First-principles data

Al₃GaIn₂Sb₆ [P4̄m2] by DD-r2SCANH -> theoretical widest DOS gap near the Fermi level EF 1.183 eV, theoretical energy gap between occupied and unoccupied states 1.183 eV
wurtzite BP, substitutional Br impurity at the P site (BrP), x_Br = 4.17% by r²SCAN (remark: doubtful: the cell's symmetry or starting geometry may have kept it from a lower structure) -> theoretical widest DOS gap near the Fermi level EF 0.707 eV, theoretical energy gap between occupied and unoccupied states 0.000 eV [experiment: undoped BP (F-43m): band gap = 2.0 eV (298 K)]
AlGaO₃ [Cm] by HSE06 -> theoretical widest DOS gap near the Fermi level EF 4.779 eV, theoretical energy gap between occupied and unoccupied states 4.779 eV [experiment: AlGaO3 (alloy, R-3c): band gap = 6.45 eV (film, XPS energy-loss onset)]
CsRbCa2Bi2 [P4mm], neutral Cs-on-Rb antisite, 24-atom cell by HSE06 -> theoretical widest DOS gap near the Fermi level EF 1.589 eV, theoretical energy gap between occupied and unoccupied states 1.589 eV
TaBiO₄ [P1̄], substitutional Co impurity at the Ta site (CoTa) (site 1 of 2), 1/4 substitution by B1WC -> theoretical widest DOS gap near the Fermi level EF 1.207 eV, theoretical energy gap between occupied and unoccupied states 1.207 eV, cell spin magnetic moment 2 μ_B, max. atomic spin moment ms 0.902 μ_B [experiment: undoped TaBiO4 (P-1): band gap = 3.06 eV (powder, UV-vis diffuse reflectance)]
PtHfS₃Se, 2D sheet by r2SCAN+D3(BJ) -> theoretical widest DOS gap near the Fermi level EF 1.165 eV, theoretical energy gap between occupied and unoccupied states 1.165 eV
SnZrS₂Se₂ [Cm] by B3LYP -> theoretical widest DOS gap near the Fermi level EF 1.028 eV, theoretical energy gap between occupied and unoccupied states 1.028 eV
Zn₃Cd₃S₂Se₄ [P3m1], neutral S vacancy (VS) (next to 4 Cd), simulation box of 48 atoms by SCAN+rVV10 -> theoretical widest DOS gap near the Fermi level EF 1.298 eV, theoretical energy gap between occupied and unoccupied states 1.298 eV
Li₃SbNi₂O₆ [C2/m], neutral Li on the Ni site (LiNi), simulation box of 36 atoms by r2SCAN0 (remark: doubtful) -> theoretical widest DOS gap near the Fermi level EF 2.781 eV
Sr₂H₃NO₆ [P6̄2m], substitutional P impurity at the N site (PN), x_P = 16.7% by mBEEF -> theoretical widest DOS gap near the Fermi level EF 3.506 eV, theoretical energy gap between occupied and unoccupied states 3.506 eV
Au₂KRb₃Sb₂ [Pm], neutral Rb vacancy (VRb) (site 3 of 3), simulation box of 32 atoms by DD-r2SCANH (remark: doubtful: the k-mesh, or the interpolation on it, may be too coarse) -> theoretical widest DOS gap near the Fermi level EF 1.355 eV
tetragonal perovskite HfSrO₃, substitutional Ru impurity at the Sr site (RuSr), 1/6 substitution by HSE06 -> theoretical widest DOS gap near the Fermi level EF 1.792 eV, theoretical energy gap between occupied and unoccupied states 1.792 eV, cell spin magnetic moment 4 μ_B, max. atomic spin moment ms 3.392 μ_B [experiment: undoped HfSrO3 (cubic perovskite, Pm-3m): band gap = 6.1 eV]
InGa2P2Sb [Cm], neutral Sb-on-In antisite, 36-atom cell by HSE06 -> theoretical widest DOS gap near the Fermi level EF 0.611 eV, theoretical energy gap between occupied and unoccupied states 0.611 eV
H2MnPCO6 [C2/m], Si substituting for P, 1 in 4 by PBEsol -> theoretical widest DOS gap near the Fermi level EF 1.048 eV, theoretical energy gap between occupied and unoccupied states 0.000 eV
Mo₄S₇Te [Cm], neutral Te on the S site (TeS) (site 5 of 7), simulation box of 24 atoms by HSE06+D3(BJ) -> theoretical widest DOS gap near the Fermi level EF 1.198 eV, theoretical energy gap between occupied and unoccupied states 1.198 eV
CuRbCl₃ [C2/c] by sX-LDA (remark: doubtful) -> theoretical widest DOS gap near the Fermi level EF 4.267 eV